{"formula": "In2CoSi2", "sg": "C2/m, no. 12", "xc": "r²SCAN", "rise of the highest Raman-active line for 1% of linear compression [cm⁻¹]": 6.69}
{"formula": "CuNbSi2(112)", "sg": "P4/nmm, no. 129", "xc": "r²SCAN", "work function [eV]": 4.68}
{"formula": "PtPrSb", "sg": "P63mc, no. 186", "xc": "r²SCAN", "width of the hyperbolic range of photon energy [eV]": 0.00, "chroma C*": 9, "lightness L*": 74, "redness a*": 2, "yellowness b*": 8, "least plasma energy over polarisations [eV]": 1.62}
{"formula": "Na2CrO4 (sodium chromate)", "sg": "Cmcm, no. 63", "experimental value": "refractive index 1.765 (powder, at 589 nm, least principal value, grain immersion in white light)", "xc": "HSE06 with independent particles, at long wavelengths", "long-wave birefringence by independent particles on HSE06's bands": 0.016, "long-wave refractive index by independent particles on HSE06's bands": 1.86}
{"formula": "Sn4In3Pd", "sg": "I4/mmm, no. 139", "xc": "Meep, on r2SCAN+rVV10", "wire-grid extinction ratio at 365 nm [dB]": 29.0, "wire-grid transmittance at 365 nm [%]": 82}
{"formula": "YBiO3", "sg": "R3c", "xc": "Boltzmann equation in r2SCAN", "share of the lattice thermal conductivity that is tunnelling between modes at 300 K by the Boltzmann equation in r2SCAN [%]": 11.00, "ratio of the best direction's lattice thermal conductivity to the worst's at 300 K by the Boltzmann equation in r2SCAN": 1.02, "lattice thermal conductivity in r2SCAN at 300 K in the worst direction [W/(m K)]": 3.36, "mean width of the phonons, as a share of their frequency, at 300 K by the Boltzmann equation in r2SCAN [%]": 4.10, "mean lattice thermal conductivity at 300 K by the Boltzmann equation in r2SCAN [W/(m K)]": 3.39}
{"formula": "NbTi2O6", "sg": "P-31m, no. 162", "xc": "r²SCAN", "spin polarisation of the current, negative for the minority spin [%]": 98, "lowest plasma frequency of any direction [eV]": 1.43, "highest plasma frequency of any direction [eV]": 2.31, "resistivity times mean free path [10⁻¹⁶ Ω m²]": 25.8, "resistivity times mean free path, along the best axis [10⁻¹⁶ Ω m²]": 16.1, "resistivity times mean free path, along the worst axis [10⁻¹⁶ Ω m²]": 37.1}
{"formula": "Al4SiC4", "sg": "P63mc", "xc": "Boltzmann equation in r2SCAN+rVV10", "share of the lattice thermal conductivity that is tunnelling between modes at 300 K by the Boltzmann equation in r2SCAN [%]": 1.09, "ratio of the best direction's lattice thermal conductivity to the worst's at 300 K by the Boltzmann equation in r2SCAN": 1.62, "lattice thermal conductivity in its worst direction at 300 K by the Boltzmann equation in r2SCAN [W/(m K)]": 20.79, "mean width of the phonons, as a share of their frequency, at 300 K by the Boltzmann equation in r2SCAN [%]": 0.87, "mean lattice thermal conductivity at 300 K by the Boltzmann equation in r2SCAN [W/(m K)]": 29.33}
{"formula": "Hf3N4 (hafnium(IV) nitride)", "sg": "Cmcm, no. 63", "xc": "r²SCAN", "formation energy [eV per atom]": -1.85}
{"formula": "Th2SbN2", "sg": "I4/mmm, no. 139", "xc": "r2SCAN+rVV10", "net magnetic moment [μB per atom]": 0.00}
{"formula": "VTiCrTe4", "sg": "Cm, no. 8", "xc": "r²SCAN", "density [g/cm³]": 6.19, "energy above competing phases [meV/atom]": 22, "cohesive energy [eV/atom]": 3.77}
{"formula": "SnIn2ZnSb4", "sg": "I-42m, no. 121", "xc": "r²SCAN", "remark": "without scattering by electrons", "lattice thermal conductivity along a at 300 K by the Boltzmann equation in r2SCAN [W/(m K)]": 11.59, "lattice thermal conductivity along b at 300 K by the Boltzmann equation in r2SCAN [W/(m K)]": 11.59, "lattice thermal conductivity along c at 300 K by the Boltzmann equation in r2SCAN [W/(m K)]": 11.57, "mean lattice thermal conductivity with one isotope of each element at 300 K by the Boltzmann equation in r2SCAN [W/(m K)]": 11.71, "lattice thermal conductivity in its best direction at 300 K by the Boltzmann equation in r2SCAN [W/(m K)]": 11.59}
{"formula": "BaDy2O4", "sg": "Pnma", "xc": "r2SCAN0", "density [g/cm³]": 8.13, "energy above competing phases [meV/atom]": -28}
{"formula": "YZnAsO", "sg": "P4/nmm", "case": "(103) surface", "xc": "r²SCAN", "remark": "may be polar", "surface energy [J/m²]": 0.94}
{"formula": "CdAg2GeTe2Se2(101)", "sg": "C2, no. 5", "xc": "r²SCAN", "surface energy [J/m²]": 0.29}
{"formula": "Mg2SrSb2", "sg": "P-3m1, no. 164", "case": "temperature: 300", "xc": "PBEsol", "lattice thermal conductivity in its best direction at 300 K by the Boltzmann equation in PBEsol [W/(m K)]": 6.49, "mean lattice thermal conductivity with one isotope of each element at 300 K by the Boltzmann equation in PBEsol [W/(m K)]": 6.53, "share of the heat-carrying phonons' scattering that is by four-phonon collisions at 300 K by the Boltzmann equation in PBEsol [%]": 12.6, "free path beyond which half of the heat is carried at 300 K by the Boltzmann equation in PBEsol [nm]": 34.4, "lattice thermal conductivity along a at 300 K by the Boltzmann equation in PBEsol [W/(m K)]": 6.49, "lattice thermal conductivity along b at 300 K by the Boltzmann equation in PBEsol [W/(m K)]": 6.49}